Ga4TeSe3 (P2/m) (+4.5% biaxial strain in the (001) plane) was studied in DFT (LDA), where its computed band gap equals 0.00 eV.
aragonite-type PbCO3 (ε_biax = -1% in the (001) plane) was studied in DFT-PBE, where its longest distance from Pb to its first shell of neighbours equals 2.776 Å and its strain normal to the (001) plane equals 1.122 %.
Within DFT (LDA), trigonal AlIn2AsSb2 (#156) (ε_biax = +3% in the (0001) plane) is found to have a lowest optical phonon at the zone centre (negative if imaginary) of 36.66 cm⁻¹.
Within WC, hexagonal NbTaCN (#174) is found to have a density of states within about 0.4 eV of the Fermi level of 0.373 states/eV per atom.
Within MACE-MPA-0 (machine-learned potential), orthorhombic Rb5Cl3Br2 (#71) (ε_biax = -0.5% in the (001) plane) is found to have a volume of 39.0 Å³/atom.
Within DFT-PBE, tetragonal Pt2BaS3 (#92) (ε_biax = +1.6% in the (001) plane) is found to have a lattice constant a of 6.977 Å, a lattice constant c of 12.24 Å, a density of 6.955 g/cm³, a mean distance to the nearest neighbour of 2.474 Å, a shortest distance from Pt to its first shell of neighbours of 2.319 Å and a longest distance from Pt to its first shell of neighbours of 2.360 Å. In the lab, unstrained Pt2BaS3 (P41212) shows a = 6.765, c = 12.349 Å (diffraction).
orthorhombic TiPbBa2O6 (#25) (-2.4% axial strain in the [100] direction) was studied in DFT-PBEsol, where its electron effective mass equals 0.29 m_e.
rhombohedral V2Ti2Ta3C7 (#166) (ε_biax = -0.75% in the (11-20) plane) was studied in PET-MAD-S 1.6 (machine-learned potential), where its energy relative to the unstrained cell equals 1.735 meV/atom and its mean in-plane stress, positive in tension equals -3.672 GPa.